First-principles data

Calculations on SbBP₂ (space group No. 115) with PBE yield a volume of 18.3 Å³ per atom.
Calculations on Ba2YNbO6 (space group Fm-3m) with MACE-MPA-0 (machine-learned potential) (remark: without LO-TO splitting) yield a highest zone-center phonon of 771 cm⁻¹. Experiment gives it a highest zone-centre phonon of 806 cm⁻¹ (powder, Raman).
Calculations on InGa₃P₃Sb (space group No. 25) (ε_[100] = +2.4%, uniaxial) with GFN1-xTB (tight binding) yield a volume of 24.6 Å³ per atom.
With PET-OMAD-S (machine-learned potential), we obtain for zinc-blende hafnium(IV) carbide a volume of 15.6 Å³ per atom.
With PBEsol, we obtain for TiNbCo₄Al₂ (space group No. 166) a calculated band gap of 0.00 eV.
With PBE, we obtain for rock-salt stannous telluride (P = 3 GPa) a volume of 30.6 Å³ per atom. As measured, SnTe (Fm-3m) at ambient pressure has a volume of 31.55 Å³/atom (diffraction).
With PBEsol, we obtain for HfZrN₂ (space group No. 156) a formation energy of -1.97 eV per atom.
Calculations on LiBiSCl₂ (space group No. 63) with r2SCAN+D3(BJ) yield an electron effective mass of 0.42 electron masses.